{"formula": "PZT 50/50 (Pb₂ZrTiO₆)", "sg": "Amm2", "xc": "PBEsol", "electron effective mass m* [m₀]": 0.85}
{"formula": "Mg₄SSeTe₂", "sg": "P3m1", "xc": "LDA", "electron effective mass m* [m₀]": 0.20}
{"formula": "NbTa₂ZrN₄", "sg": "Cmmm", "case": "at 3 GPa", "xc": "PBEsol", "N(E) within ~0.2 eV of EF [states/eV per atom]": 0.381}
{"formula": "AlBN₂", "case": "2D sheet", "xc": "PBEsol", "frequency of the lowest Γ-point optical mode (negative values denote imaginary frequencies) [cm^-1]": 191.2}
{"formula": "Ge₃Sb₅", "sg": "P4mm", "xc": "PET-MAD-S 1.6 (machine-learned potential)", "V/N [Å³ per atom]": 28}
{"formula": "RuCoBr6", "sg": "P-31m", "xc": "PBE+D3(BJ)", "max. atomic spin moment ms [Bohr magnetons]": 0.659}
{"formula": "TaReS4", "sg": "P-6m2", "case": "on the lattice of TaReSe4", "xc": "optB88-vdW", "N(E) within ~0.2 eV of EF [states/eV per atom]": 0.679}
{"formula": "NiNa₂O₂", "sg": "P-3m1", "xc": "PBEsol", "V/N [Å³ per atom]": 14, "expt.": "NiNa2O2 (Cmc21): volume = 11.84 Å³/atom (diffraction)"}
{"formula": "Ta₃CN₂", "sg": "Imm2", "case": "ordered Imm2 structure with 50% unlike-atom pairs", "xc": "PBEsol", "formation energy from the elements [eV/atom]": -1.0}
{"formula": "WSSe", "sg": "P-3m1", "case": "-2% equibiaxial strain in (0001)", "xc": "optB88-vdW", "theoretical lowest direct band-gap energy E_dir [eV]": 1.430, "expt.": "WSSe (alloy, P63/mmc): optical gap = 1.77 eV (1 layer, micro-photoluminescence peak)"}
{"formula": "SnMn₂V", "sg": "Ama2", "xc": "PBE", "remark": "doubtful", "unit-cell edge length a [Å]": 4.389, "b-axis lattice constant [Å]": 9.728, "lattice parameter c [Å]": 5.484, "crystallographic density Dx [g/cc]": 7.931, "average nearest-neighbor distance [Å]": 2.469}
{"formula": "Ba2MgBr6", "sg": "P-3m1", "xc": "PBE", "V/N [Å³ per atom]": 35}
{"formula": "MoWTe₄", "case": "2D sheet, in-plane strain: +0.8%, biaxial", "xc": "PBE", "valence band maximum below the vacuum level [eV]": 4.8}
{"formula": "CaW6O18", "sg": "P6/mmm", "xc": "PBEsol", "V/N [Å³ per atom]": 14}
{"formula": "3R-calcium disilicide", "case": "-1.2% equibiaxial strain in (0001)", "xc": "PBEsol", "N(E) within ~0.2 eV of EF [states/eV per atom]": 0.244, "average vF [10⁵ m/s]": 4.084, "strain energy Es [meV/atom]": 3.267, "direction-averaged in-plane stress σip (positive for tension) [GPa]": -2.075}
{"formula": "PbAg₂GeSe₄", "sg": "Ama2", "xc": "r2SCAN", "theoretical band gap [eV]": 1.2}